Calculated properties

## barium carbonate in C2/m
HISS+SOC results
cell volume per atom: 15.6 Å3/atom
lab value: BaCO3 (Pnma): volume 15.23 Å³/atom (298 K, diffraction)

## TiPdCu2 in Pmmn
hybrid DFT (HSE06) results
remark: doubtful: it includes the strain energy of another functional's geometry
heat of formation: -0.33 eV per atom

## Ir2Al3 in P-3m1
MVS results
DOS within ~0.2 eV of EF: 0.491 states/eV per atom

## MgPtCuIn in F-43m
optPBE-vdW results
bulk modulus B0: 105 GPa

## ordered In0.625Al0.375Sb in R3m
PET-MAD-S 1.6 (machine-learned potential) results
c44: 20.07 GPa
polycrystalline Poisson's ratio ν (Hill average): 0.286
empirically predicted hardness HV: 3.446 GPa
aggregate compressional wave velocity VP: 3.849 km s⁻¹
transverse sound velocity vt of the polycrystalline aggregate: 2.106 km s⁻¹
θD from elastic constants: 218.3 K

## ordered CuAlS1.5Te0.5 in C2, (100)-plane biaxial strain: +2.25%, cell clamped out of plane
DFT-LDA results
elastic strain energy: 10.92 meV per atom
direction-averaged in-plane stress σip (positive for tension): 3.731 GPa

## Ta2TiN3 in P-62c
DFT (PBEsol) results
remark: without LO-TO splitting
top zone-centre optical mode: 732 cm-1

## Cu2Zn3O5 in R3m
SevenNet-0 (machine-learned potential) results
lowest zone-centre optic mode frequency (negative when imaginary): 41.82 cm-1